Q: What does TPSS give for orthorhombic CaAl2S4 (#66) (remark: doubtful)?
A: The hole eff. mass (directional harmonic avg.) is 0.795 m_0.

Task: estimate the DFT-HSE06 result for monoclinic CsHS3 (#4).
Answer: computed direct band gap 3.124 eV, isotropic shear modulus μ (Hill approximation) 4.12 GPa, E_Hill 10.45 GPa, Poisson's ratio (Voigt–Reuss–Hill average) 0.266, speed of sound (longitudinal, polycrystalline) 2.244 km s⁻¹ and transverse acoustic velocity v_T in polycrystalline form 1.266 km s⁻¹

Q: What does r2SCAN+D3(BJ) give for trigonal Te4As3PI4 (#156) (+0.8% [1-100] uniaxial strain)?
A: The volume is 31.5 Å3/atom.

Task: estimate the DFT-HSE06 result for hexagonal Ba2Mg2Sb2O (#194).
Answer: computed VBM–CBM gap 1.41 eV

Q: What does DFT-PBEsol give for BaLaPd2P2 (P-3m1) (at 6 GPa)?
A: The volume is 20.7 Å3/atom.

Q: What does DFT-HSE06 give for hexagonal TiAgAl (#194) (at the lattice parameters of TiPdAl)?
A: The computed VBM–CBM gap is 0.00 eV.

Task: estimate the DFT-HSE06 result for tetragonal SrZn2MgGa (#107).
Answer: computed VBM–CBM gap 0.00 eV

Task: estimate the DFT-r2SCAN result for rhombohedral SrZrO3 (#167).
Answer: volume 13.9 Å3/atom
Experiment gives SrZrO3 (Pnma) a volume of 13.79 Å³/atom (diffraction).

Task: estimate the DFT-r2SCAN result for rhombohedral GeSiC2 (#160) (under uniaxial strain of +1% in the [0001] direction, other dimensions fixed).
Answer: computed VBM–CBM gap 0.54 eV

Q: What does DFT-PBEsol give for KGeH3 (P21/m)?
A: The volume is 16.0 Å3/atom.

Task: estimate the DFT-PBEsol result for YGa (Cmcm) (remark: without LO-TO splitting).
Answer: highest Γ-point phonon frequency 205 cm^-1

Q: What does PET-MAD-S 1.6 (machine-learned potential) give for tetragonal Ru2Rh4In5Ga (#107) (under uniaxial strain of +3% in the [110] direction, other dimensions fixed)?
A: The min. optical phonon freq. at Γ (imag. as negative) is 55.21 cm^-1.

Q: What does r2SCAN+rVV10 give for monoclinic Sb2STeSe (#10)?
A: The min. optical phonon freq. at Γ (imag. as negative) is 38.42 cm^-1.

Task: estimate the r2SCAN+D3(BJ) result for monoclinic SrCa5P3At3 (#8).
Answer: computed VBM–CBM gap 2.08 eV

Q: What does PET-MAD-S 1.6 (machine-learned potential) give for tetragonal La3ZnIn2 (#123) ((001) biaxial strain, ε_∥ = +2.25%, ε_⊥ = 0)?
A: The elastic strain energy is 6.971 meV/atom and the average in-plane stress (tensile positive) is 1.639 GPa.

Q: What does DFT-PBEsol give for tetragonal MgLaPd2 (#123)?
A: The incompressibility is 85 GPa.